Simulation summary

Experimentally, unstrained HfSiO4 (I41/amd) has a volume of 10.73 Å³/atom (diffraction). At the PBEsol level, zircon-type hafnium(IV) silicate ((100) in-plane biaxial strain of +2%) shows a cell volume per atom of 11.1 Å^3/atom.
According to PBEsol, cubic LiTiRhPb [#216] has an electron effective mass m* of 1.00 m₀.
At the r2SCAN level, Ba4In2AlGaO10 [Imm2] shows an elastic Debye temperature θD of 404.1 K.
At the r2SCAN+D3(BJ) level, LaYO2Te [I4mm] shows an ε(0) of 20.7.
According to v2-sregTM, Mg2BeS3 [Cc] (+4.5% shear strain between [010] and [001]) has a calculated band gap of 3.42 eV.
According to PBEsol, tetragonal LaZnGe3 [#119] has a cell volume per atom of 20.6 Å^3/atom.
According to HSE06+D3(BJ), rhombohedral RaGa2Br6 [#146] has a lowest zone-center optical phonon frequency (negative if imaginary) of 25.83 1/cm.
According to r2SCAN, tetragonal Li2TlPO4 [#121] (under uniaxial strain of -1% in the [100] direction) (remark: without LO-TO splitting) has a highest Γ-point phonon frequency of 984 1/cm.